| crystal | symmetry | system | method | V/N [Å3/atom] | measured |
|---|---|---|---|---|---|
| BaLaAg2Zn2 | P-3m1 | - | BLYP | 28.1 | - |
| Hf4Sc | I4/m, tetragonal | - | PET-OMAD-S (machine-learned potential) | 21.7 | - |
| AgSbSn | P4/nmm, tetragonal | - | PBEsol | 24.5 | - |
| O6PbSSr | P312, trigonal | - | HISS+SOC | 13.1 | - |
| Ge4Pb3Si | R3m, rhombohedral | - | r2SCAN+SOC | 28.3 | - |
| Cr2Tl | I4/mmm | - | PBEsol | 14.6 | - |
| phi-AgIn2 | I4/mcm | -3% biaxial strain in the (001) plane | PBEsol | 21.2 | unstrained AgIn2 (I4/mcm): volume 22.17 Å³/atom (diffraction) |
| Cd2YSi2 | I4/mmm | - | PET-MAD-S 1.6 (machine-learned potential) | 20.4 | - |
| yttrium trialuminide | R-3m, rhombohedral | - | PBEsol | 18.8 | - |
| AgLiO4Rb2Th | Cm, monoclinic | - | r2SCAN+D3(BJ) | 17.3 | - |
| cubic antiperovskite HNa3Se | - | - | rSCAN | 18.2 | - |
| Ca2Li3 | P-3m1, trigonal | - | r2SCAN+SOC | 31.3 | - |